First-principles data

* Dy2Pt2In (P4/mbm): r2SCAN calculated density 12.68 g/cm3, DOS at the Fermi level 0.57 per eV per atom
* BaTe3O8 (P42/m), (211) facet: r2SCAN+rVV10 γ_surf 0.82 J m⁻²
* gallium aluminum oxide Ga5Al7O17 (Cm), (001) facet: r2SCAN (remark: may be polar) γ_surf 0.83 J m⁻²
* Y-Rh compound Y3Rh (Pnma): r2SCAN largest atom-resolved magnetic moment 0.05 Bohr magnetons, magnetization 0.06 T, modulus of the electron spin polarization P(E_F) 5 %, E(lowest non-FM order) − E(FM) 7.6 meV per magnetic atom
* potassium calcium vanadium oxide KCaVO4 (P21/c): HSE06 volume 19.6 Å³ per atom
* copper platinum oxide Cu5Pt4O9 (I-42m): r2SCAN+U volume 11.8 Å³ per atom
* zinc thorium nitride ZnThN2 (P3m1): HSE06 volume 15.5 Å³ per atom
* Mo2IrB2 (Pnnm): r2SCAN volume 11.2 Å³ per atom [expt.: volume = 11.20 Å³/atom (diffraction)]
* Y3AgCuAuTe6 (P1): HSE06 calculated E_gap 0.97 eV
* titanium vanadium molybdenum boride TiVMoB6 (P6mm), (10-12) facet: r2SCAN γ_surf 2.55 J m⁻²
* calcium aluminum arsenide Ca3Al2As4 (C2/c): derived from AMSET without the carriers' screening of phonons (r2SCAN's bands fitted to HSE06's, with spin-orbit coupling), and from the phonons' Boltzmann equation (r2SCAN) peak p-type ZT at 900 K with the lattice thermal conductivity scaled from 300 K 0.41
* barium nitride Ba2N (R-3m): optB86b-vdW formation energy -0.60 eV/atom
* barium indium antimonide Ba5In4Sb6 (Pmmn): HSE06 calculated E_g^dir 0.75 eV, calculated fundamental gap including spin–orbit effects 0.67 eV
* olivine-type Mg2GeS4: r2SCAN+rVV10 electron density-of-states effective mass 0.95 m_e, valence-band DOS effective mass 1.53 m_e, minimum energy separation to the next conduction band for states near the CBM 0.15 eV, smallest principal value of the conduction-band effective mass tensor 0.51 m_e, electron effective mass in the heaviest direction 0.86 m_e, energy of the lowest opposite-spin conduction state above the conduction band minimum 0.00 eV
* Rb3In10Sb7 (Cc): HSE06 calculated E_gap 0.39 eV
* CsAlTe2 (I-42d): r2SCAN+rVV10 G 10.9 GPa, Young's modulus (Y) 28.2 GPa
* Ti4N3 (P2/c): r2SCAN coherence length ξ of the defect-free superconductor calculated with the r2SCAN functional 549 nm, λ_L (clean limit, r2SCAN) 76 nm, r2SCAN product λ⟨ω²⟩ of EPC constant and mean square phonon frequency 822 meV², logarithmically averaged phonon energy ħω_log 37.7 meV
* B3 BeS: r2SCAN+rVV10 G 70 GPa, Young's modulus (Y) 170 GPa
* SrZnOTe (P3m1), carriers: holes: full matrix elements in PBEsol, on HSE06's bands μ_p (full-matrix-element calculation) 69 cm²/(V s)
* TaVO4 (I41md), double counting: following, bands: r2scan, kelvin: 600, wavelength: 633: r2SCAN+DMFT at 600 K with no U on the anions, paramagnetic, at long wavelengths n(ω→0) from DMFT 2.43
* wurtzite SiC, carriers: electrons: a thermal average over PBEsol's bands (fitted to HSE06's) n-type conductivity effective mass from HSE06 bands 0.344 m_e
* platinum rhodium selenide PtRhSe2 (R3m): rev-vdW-DF2 volume 19.7 Å³ per atom
* iridium phosphide IrP2 (P21/c), temperature: 300: r2SCAN lattice thermal conductivity along the most conductive direction at room temperature (BTE, r2SCAN) 53.69 W m-1 K-1, direction-averaged phonon thermal conductivity of the isotopically pure crystal at room temperature from the Boltzmann transport equation with r2SCAN 51.57 W m-1 K-1, proportion of the scattering of heat-conducting phonons due to four-phonon processes at room temperature with the r²SCAN meta-GGA 1 %, phonon MFP at 50% of cumulative κ_L at room temperature from the Boltzmann transport equation with r2SCAN 287.4 nm, κ_L along a at room temperature (BTE, r2SCAN) 46.25 W m-1 K-1, lattice thermal conductivity along the b axis at room temperature (BTE, r2SCAN) 53.64 W m-1 K-1
* magnesium cadmium zinc antimonide MgCdZn2Sb4 (P21), temperature: 900, bands: hse06, carriers: holes, doping: 19: r2SCAN's bands fitted to HSE06's (with spin-orbit coupling) E_g of the adopted band structure in HSE06 with spin-orbit interaction 0.67 eV